We ran SCAN on Pb3SnHf2O9 (P4/mmm) (at 1.5 GPa) (remark: doubtful) and found that its hole conductivity effective mass (directional harmonic mean) is 1.707 m₀.
When tetragonal HgLiRbTe2 (I-4m2) is calculated with AM05, the effective mass of electrons is 0.11 m₀.
When MgSn2Cl6 (C2/m) is calculated with rVV10, the effective mass of electrons is 0.61 m₀.
We ran LAK on rhombohedral LaMg2SbO6 (R3) and found that its volume is 12.3 Å3/atom.
We ran r2SCAN meta-GGA on a 2D sheet of CoFePI (+1% in-plane biaxial strain) (remark: doubtful) and found that its workfunction is 3.10 eV.
We ran DFT (PBEsol) on rhombohedral ZnIr2Fe (R-3m) (↑↑↓↓) and found that its maximum local spin moment is 2.415 Bohr magnetons.
When scheelite-type NaO4I (-0.5% isotropic strain within the (001) plane) is calculated with DFT (PBEsol) (remark: without LO-TO splitting), the highest optical phonon frequency at Γ is 813 cm⁻¹. Experimentally, unstrained NaO4I (I41/a) has a highest zone-centre phonon of 847.3 cm⁻¹ (powder, 293 K, Raman).
We ran r2SCAN meta-GGA on Sc4Mn4PbSi3 (I4mm) (spins alternating (110) planes) (remark: doubtful: it includes the strain energy of another functional's geometry) and found that its total energy relative to the ferromagnetically initialized calculation is 376.4 meV per Mn atom.
When layered hexagonal MoMgN2 is calculated with GW (G0W0 from PBEsol), the computed minimum direct band gap is 2.167 eV.
When Ni5CuIn4 (P4/mmm) is calculated with MACE-MPA-0 (machine-learned potential), the G_Hill is 38.57 GPa, the Hill-averaged Young's modulus is 104.9 GPa, the C11 is 144.2 GPa, the C12 is 118.3 GPa, the C13 is 111.2 GPa and the C33 is 155.3 GPa.
When monoclinic W5Ti2 (C2/m) is calculated with HSE06 hybrid DFT, the volume is 15.8 Å3/atom.
When perovskite NiKF3 (Pm-3m) (-0.75% isotropic strain within the (001) plane) is calculated with WC, the total magnetic moment per atom is 0.00 μB/atom.